Calculated properties

According to r2SCAN+rVV10, Mn2GeS4 in Pnma has a total magnetic moment per atom of 0.00 Bohr magnetons per atom.
At the DFT (r2SCAN) level, LuB3C3 in R-3c shows a ρ of 5.28 g/cm3, an E_coh of 6.86 eV/atom and an electronic density of states at the Fermi level N(EF) of 0.053 per eV per atom.
At the DFT (r2SCAN) level, Sr2FeOsO6 in Fm-3m shows a formation energy of -2.23 eV/atom.
According to DFT (r2SCAN), MgIn2TeSe3 in R3m has a calculated energy band gap of 0.00 eV.
At the DFT (r2SCAN) level, LiBa4B3N6 in R3m shows a total magnetic moment per atom of 0.00 Bohr magnetons per atom.
According to r2SCAN+U, Cs3CoFeO5 in Pm has a total magnetic moment per atom of 0.00 Bohr magnetons per atom.
According to r2SCAN+rVV10, Cs2LiYBi2 in P-4m2 has a total magnetic moment per atom of 0.00 Bohr magnetons per atom.
According to DFT (r2SCAN), Na2MnTeO6 in P2_1/c has a formation energy of -1.63 eV/atom.
According to DFT (r2SCAN), LiAu2 in Fd-3m has a total magnetic moment per atom of 0.00 Bohr magnetons per atom.
According to r2SCAN+rVV10, MnSb2S4 in P2_1/m has an atomic volume of 22.9 Å³ per atom. In experiments on MnSb2S4 (Pnma), the volume is 22.45 Å³/atom (diffraction).
At the DFT (r2SCAN) level, Rb2Cu4TeS3 in P4/mmm shows a formation energy of -0.65 eV/atom.
At the DFT (r2SCAN) level, CoNiH2 in P4/mmm (ISPIN = 1) shows an atomic volume of 6.1 Å³ per atom.
According to r2SCAN+rVV10, BeP2O4F4 in Cc has a ρ of 2.41 g/cm3, an energy relative to competing phases of -30 meV per atom and an E_coh of 5.13 eV/atom.
According to DFT (r2SCAN), CdUO4 in Cmmm has a bulk modulus of 133 GPa.
At the DFT (r2SCAN) level, LaPtAg in Pnma shows an atomic volume of 22.7 Å³ per atom.
According to r2SCAN+rVV10, K3CrTe2 in Ibam has a formation energy of -0.84 eV/atom.
At the r2SCAN+rVV10 level, Cs3Zn4Sb5O18 in C2/m shows an atomic volume of 17.7 Å³ per atom.
According to DFT (PBEsol), L10 NiAu has a formation energy of 0.10 eV/atom.
According to DFT (r2SCAN), TmBiO3 in R3c has a ρ of 9.27 g/cm3 and an energy relative to competing phases of 40 meV per atom.
According to DFT (PBE), MnVF4 in Cmmm has a ρ of 3.84 g/cm3 and an E_coh of 4.71 eV/atom.
According to DFT (PBEsol), Ca2WPN5 in P2 has an atomic volume of 14.8 Å³ per atom.
According to DFT (r2SCAN), V2CrB2P2 in P63/mmc has a formation energy of -0.71 eV/atom.
According to DFT (r2SCAN), RbAu5 in P6/mmm has a ρ of 13.50 g/cm3 and an electronic density of states at the Fermi level N(EF) of 0.20 per eV per atom.
At the DFT (r2SCAN) level, Rb5Ni4O9 in Imm2 shows a formation energy of -1.24 eV/atom.